Benchmark for Zr2Te4O11Cl2 (P-1)

Volume. Calculations give 16.79 Å³/atom with r²SCAN+rVV10. Measurements give 16.95 Å³/atom (100 K, diffraction).